DFT results

Crystal, Symmetry, Case, Theory, V/N [Å³ per atom], experiment
orthorhombic Cu2HgSiS2Se2, #42, -, GGA-PBEsol, 20, -
1T-NbSe2, -, -, r2SCAN+D3(BJ), 22, NbSe2 (P-6m2): volume 22.24 Å³/atom (diffraction)
rhombohedral In2CoNiBi2, #160, -, GGA-PBEsol, 21, -
rhombohedral TeO3, #167, under uniaxial strain of -0.8% in the [0001] direction, SG4, 12, unstrained TeO3 (R-3c): volume 11.27 Å³/atom (diffraction)
triclinic Pd2Cu13, #2, -, PET-OMat-S (machine-learned potential), 12, -
y-Y2Si2O7, -, -1% (001) biaxial strain, PET-OMat-S+D3(BJ) (machine-learned potential), 13, unstrained Y2Si2O7 (P21/m): volume 12.79 Å³/atom (diffraction)
monoclinic SnZrS2Se2, #12, -, optB88-vdW, 25, -
orthorhombic Ag2ZnSnS4, #40, -, GGA-PBEsol, 22, -